First-principles data

Li3Sb in No. 225 / GGA-PBE / mass per unit volume 3.369 g/cm3 / ⟨dNN⟩ 2.837 angstrom / a-axis length 6.551 angstrom / mean distance d_avg of the 8 nearest atoms from the Sb site 2.837 angstrom; vs measured: density = 3.29 g/cm³ (β), a = 6.594 Å (powder X-ray diffraction)
MnNi2Ge2 in No. 63, +1.8% shear deformation between [010] and [100] / GGA-PBE / magnetic moment 0.74 μB/atom
Li2NbSbO6 in No. 146 / optB88-vdW / calculated minimum vertical band gap 2.934 eV
Sr2TiSnO6 in P4/mmm, P4/mmm order with 33% unlike pairs / GGA-PBEsol / mean atomic volume 12.6 Å^3/atom
Ta4WTi2C7 in Cm, -1.6% biaxial strain in the (001) plane / GGA-PBE / energy difference ΔE with respect to the unstrained lattice 11.35 meV/atom / average in-plane stress (tensile positive) -10.59 GPa
NbN in No. 225 / GGA-PBEsol / bulk elastic modulus 327 GPa; vs measured: bulk modulus = 348 GPa
LiAlTi2O6 in No. 25 / GGA-PBE (remark: doubtful) / me* 2.11 m_0
ordered W0.75Mo0.25O3 in No. 99, biaxial ε∥ = -1.6%, (001) plane / GGA-PBE / a-axis length 5.263 angstrom / cell parameter along the c axis 8.231 angstrom / mass per unit volume 6.114 g/cm3 / ⟨dNN⟩ 1.816 angstrom / d_min(W–first shell) 1.742 angstrom / longest W bond length in the first coordination shell 1.897 angstrom
Fe3PdNi2 in No. 12, biaxial ε∥ = +2%, (001) plane / WC / calculated VBM–CBM gap 0.00 eV
Sc2Y2AlN5 in No. 12 / r2SCAN meta-GGA / mean distance d_avg of the 6 nearest atoms from the Y site 2.370 angstrom
rock-salt TiC in No. 225 / GGA-PBE / D(E) averaged from about 0.2 eV below to about 0.2 eV above EF 0.150 states/eV per atom / average vF 5.683 10⁵ m/s
In2AlAs2Sb in No. 44 / revPBE / frequency of the lowest Γ-point optical mode (negative values denote imaginary frequencies) 47.71 1/cm